formula; symmetry; case; functional; result; lab value
Pb3Ba4O10; Cmce; -; DFT-r2SCAN; calculated band gap 0.6 eV; -
orthorhombic ReCsO4; -; temperature: 300; Boltzmann equation in r2SCAN; mean width of the phonons, as a share of their frequency, at 300 K by the Boltzmann equation in r2SCAN 59.6 %; -
Ag3GeTe4; I-42m; -; isotropic Eliashberg theory in PBEsol; superconducting temperature by isotropic Eliashberg theory 0.0 K; -
Al3Li; I4/mmm; -; linear response in r2SCAN; electron-phonon coupling λ 0.50; -
Pb5O9C2; P2_1/c; -; r2SCAN+rVV10; volume 18 Å³/atom; -
Cd2Au3Nb2; I4/mmm; -; r2SCAN+rVV10; "highest plasma frequency of any direction 5.82 eV; difference between the highest and the lowest plasma frequency 1.17 eV"; -
ZnNa4PCl3; P6_3/mmc; gap: HSE06, wavelength: 589, thickness: 500; r2SCAN with independent particles and HSE06's gap; "spread of the onset of absorption between polarisations 2.54 eV; absorption coefficient at 589 nm 0.00 per μm; limiting solar efficiency of a film 500 nm thick 13.1 %; electronic permittivity by independent particles 3.92"; -
Y2CI2; R-3m; -; r2SCAN+rVV10; volume 27 Å³/atom; -
H3O4N; R3; -; r2SCAN+D3; volume 9 Å³/atom; H3O4N (Pna21): volume 9.20 Å³/atom (diffraction)
BaRbOF; P4/mmm; -; the Bethe-Salpeter equation (on r2SCAN's bands); "binding energy of the lowest singlet exciton by the Bethe-Salpeter equation 0.727 eV; separation of the lowest singlet from the first that isn't dark 14 meV; height of the lowest singlet exciton above the lowest triplet 69.6 meV"; -
LaRb5O4; Pmmn; -; DD-r2SCANH with spin-orbit coupling; excess of the least direct gap over the band gap by DD-r2SCANH 0.00 eV; -
β-LaSc3B4O12; -; -; DFT-r2SCAN; "mean lattice thermal conductivity with one isotope of each element at 300 K by the Boltzmann equation in r2SCAN 2.75 W/(m K); share of the heat-carrying phonons' scattering that is by four-phonon collisions at 300 K by the Boltzmann equation in r2SCAN 29 %"; -
CdHgLi2; F-43m; -; DFT-PBEsol; net moment 0.0 μB/atom; -
cubic Cs3Sb; -; -; DFT-HSE06; "calculated least direct gap 1.67 eV; density 4.36 g/cm³; energy above competing phases 22 meV/atom"; "density 4.4 g/cm³ (cubic); Cs3Sb (alloy, Fd-3m): band gap 1.6 eV (300 K)"
NbTl3Se4; I-43m; temperature: 600, doping: 21; r2SCAN's bands with HSE06's correction to the gap (with spin-orbit coupling); calculated band gap with spin-orbit coupling, negative for an overlap 2.36 eV; -
Mg3Pt; I4/mcm; -; DFT-r2SCAN; volume 18 Å³/atom; Mg3Pt (P63/mmc): volume 18.87 Å³/atom (diffraction)
Ti4Be16Pb4SrO29; Cm; -; DFT-r2SCAN; volume 9 Å³/atom; -
NiWB2; Pnma; (112) facet, spin polarisation off; DFT-r2SCAN; work function 5.1 eV; -
Ga3InSeS3; P3m1; start: r²SCAN; GW (G0W0 from r2SCAN); calculated band gap 2.2 eV; -
Zn(OH)Br; P21; -; r2SCAN+rVV10; energy of formation -1.2 eV/atom; -
AgSbSe2; R-3m; -; DFT-HSE06; "calculated least direct gap 1.04 eV; density 6.74 g/cm³; energy above competing phases 54 meV/atom"; density 6.6 g/cm³ (rhombohedral)
Cr2ScNaO8; C2/m; -; DFT-r2SCAN; energy of formation -2.3 eV/atom; -
AlLiF4; P3_121; -; r2SCAN+rVV10; static permittivity 3; -
AlReW2Si5; I4mm; -; time-dependent LDA; main peak of electron energy loss by TDDFT 21.9 eV; -
Ta2RhSe5; Cmcm; -; DFT-PBE; volume 25 Å³/atom; -
Li2TiWO6; R3; -; DFT-r2SCAN; "density 5.68 g/cm³; energy above competing phases 11 meV/atom; cohesive energy 5.97 eV/atom"; -
MgCdSe4C4N4; P-1; -; DFT-r2SCAN; volume 21 Å³/atom; -
In2ZnSe2S2; C2; -; r2SCAN, averaged at 300 K; mean hole mass 0.51 mₑ; -
ThCoSi2; Cmcm; -; DFT-r2SCAN; "spin polarisation of the current, negative for the minority spin 0.0 %; lowest plasma frequency of any direction 2.52 eV; highest plasma frequency of any direction 4.82 eV; resistivity times mean free path 14.8 10⁻¹⁶ Ω m²; resistivity times mean free path, along the best axis 10.9 10⁻¹⁶ Ω m²; resistivity times mean free path, along the worst axis 34.8 10⁻¹⁶ Ω m²"; -
Pd2MgSi; Fm-3m; -; r2SCAN, for the best-conducting or the mean polarisation; energy of the lowest plasmon for the best-conducting or the mean polarisation 17.32 eV; -
BeZr3C3; R3m; wavelength: 633, thickness: 10; PBE, from the optical spectrum; plasma energy of the free electrons 3.34 eV; -
Be2Ni2Y; I4/mmm; -; r2SCAN+rVV10; energy of formation -0.3 eV/atom; -